## magnesium thioaluminate in Pc
HSE06 results
computed band-gap energy: 4.84 eV
measured: MgAl2S4 (Pnma): optical gap = 4.33 eV (at 13 K, by optical absorption, on a single crystal)

## Mg₂BeAs₂ in I4̄2d
HSE06 results
computed band-gap energy: 1.38 eV

## CsLi₃F₄ in P4/nmm
r2SCAN+rVV10 results
computed band-gap energy: 6.53 eV

## SiF4 in I-43m
r2SCAN results
computed band-gap energy: 8.90 eV

## NbSe2Cl2 in C2/m
HSE06 results
computed band-gap energy: 1.26 eV

## Rb₂NbOCl₅ in I4mm
r2SCANh results
computed band-gap energy: 3.12 eV

## Gd₈O₅N₄H₂ in R3m
r2SCAN results
computed band-gap energy: 1.35 eV

## magnesium germanium diphosphide in I4̄2d
r2SCAN+rVV10 results
computed band-gap energy: 1.65 eV
measured: MgGeP2 (sphalerite, F-43m): band gap = 2.0 eV